- Bi2Li3Y (space group P-3m1): GGA-PBEsol unit-cell parameter a 4.598 Å, c-axis length 7.176 Å, ρ 6.668 g/cm3, average nearest-neighbour interatomic distance 2.845 Å
- CsCl-type FeSi: r²SCAN unit-cell parameter a 2.726 Å, ρ 6.877 g/cm3, average nearest-neighbour interatomic distance 2.361 Å, distance from iron to the closest atom in its first coordination shell 2.361 Å, longest Fe–neighbour distance in the first coordination sphere 2.361 Å [expt.: FeSi (P213): density = 6.1 g/cm³; FeSi (Pm-3m): a = 2.77 Å (film, X-ray diffraction)]
- FeNiPd2 (space group P4/mmm), +2% biaxial strain in the (001) plane: GGA-PBEsol unit-cell parameter a 3.850 Å, c-axis length 3.538 Å, ρ 10.37 g/cm3, average nearest-neighbour interatomic distance 2.614 Å, distance from iron to the closest atom in its first coordination shell 2.614 Å, longest Fe–neighbour distance in the first coordination sphere 2.722 Å
- CuSb (space group P2_1/m): r²SCAN unit-cell parameter a 3.853 Å, unit-cell parameter b 3.961 Å, c-axis length 5.262 Å, ρ 8.235 g/cm3, average nearest-neighbour interatomic distance 2.637 Å, conventional-cell β 111.5 deg
- AlAuTi (space group P6_3/mmc): r²SCAN unit-cell parameter a 4.419 Å, c-axis length 5.754 Å, ρ 9.278 g/cm3, average nearest-neighbour interatomic distance 2.660 Å, distance from aluminum to the closest atom in its first coordination shell 2.551 Å, longest Al–neighbour distance in the first coordination sphere 2.929 Å [expt.: a = 4.407, c = 5.829 Å (InNi2 type, annealed at 500 C, quenched, X-ray powder diffraction)]
- CFe6N2 (space group P-31m), at 10 GPa: GGA-PBEsol unit-cell parameter a 4.601 Å, c-axis length 4.282 Å, ρ 7.933 g/cm3, average nearest-neighbour interatomic distance 1.871 Å, distance from nitrogen to the closest atom in its first coordination shell 1.870 Å, longest N–neighbour distance in the first coordination sphere 1.870 Å
- Pb3GeO8 (space group P2): r²SCAN unit-cell parameter a 4.859 Å, unit-cell parameter b 5.847 Å, c-axis length 5.311 Å, ρ 9.058 g/cm3, average nearest-neighbour interatomic distance 2.000 Å, conventional-cell β 92.63 deg
- Cl6IP (space group P-42_1m), at 2 GPa: HSE06+D3 unit-cell parameter a 9.002 Å, c-axis length 5.490 Å, ρ 2.766 g/cm3, average nearest-neighbour interatomic distance 2.154 Å, distance from iodine to the closest atom in its first coordination shell 2.520 Å, longest I–neighbour distance in the first coordination sphere 2.520 Å [expt.: Cl6IP (tetragonal, P-421m) at ambient pressure: density = 2.53 g/cm³ (single crystal, X-ray density from lattice constants, X-ray diffraction); Cl6IP (P-421m) at ambient pressure: a = 9.26, c = 5.68 Å (crystal structure determination)]
- Hf2Rh3Y2 (space group R-3m): r²SCAN unit-cell parameter a 4.548 Å, c-axis length 24.77 Å, ρ 9.473 g/cm3, average nearest-neighbour interatomic distance 2.798 Å
- Bi2OSc2 (space group P4/mmm), at 8 GPa: GGA-PBEsol unit-cell parameter a 4.988 Å, c-axis length 3.962 Å, ρ 8.825 g/cm3, average nearest-neighbour interatomic distance 2.427 Å, mean bond length between the Bi site and its 2 nearest neighbours 2.494 Å
- AgCu2I4 (space group P-42m), +1% biaxial strain in the (110) plane: r²SCAN unit-cell parameter a 5.991 Å, c-axis length 6.422 Å, ρ 5.351 g/cm3, average nearest-neighbour interatomic distance 2.625 Å, distance from iodine to the closest atom in its first coordination shell 2.593 Å, longest I–neighbour distance in the first coordination sphere 2.803 Å
- Ag2In2MgSr (space group P-3m1), +0.5% biaxial strain in the (0001) plane: r²SCAN unit-cell parameter a 4.781 Å, c-axis length 7.594 Å, ρ 6.155 g/cm3, average nearest-neighbour interatomic distance 2.948 Å, distance from indium to the closest atom in its first coordination shell 2.774 Å, longest In–neighbour distance in the first coordination sphere 3.527 Å
- ordered Zn0.5Cd0.5KF3 (space group P4/mmm), at 3 GPa: HSE unit-cell parameter a 4.238 Å, c-axis length 8.349 Å, ρ 4.098 g/cm3, average nearest-neighbour interatomic distance 2.218 Å, mean bond length between the K site and its 12 nearest neighbours 2.983 Å
- Nb4W2RuCu (space group R-3m): r²SCAN unit-cell parameter a 4.505 Å, c-axis length 22.13 Å, ρ 11.58 g/cm3, average nearest-neighbour interatomic distance 2.751 Å
- Cl6TlW (space group F-43m): r²SCAN unit-cell parameter a 9.798 Å, ρ 4.243 g/cm3, average nearest-neighbour interatomic distance 2.470 Å
- BaCu2O2 (space group I4_1/amd), +3% uniaxial strain along [001]: HSE unit-cell parameter a 5.674 Å, c-axis length 10.37 Å, ρ 5.900 g/cm3, average nearest-neighbour interatomic distance 2.019 Å, distance from copper to the closest atom in its first coordination shell 1.848 Å, longest Cu–neighbour distance in the first coordination sphere 1.848 Å [expt.: unstrained BaCu2O2 (I41/amd): a = 5.722, c = 10.064 Å (diffraction)]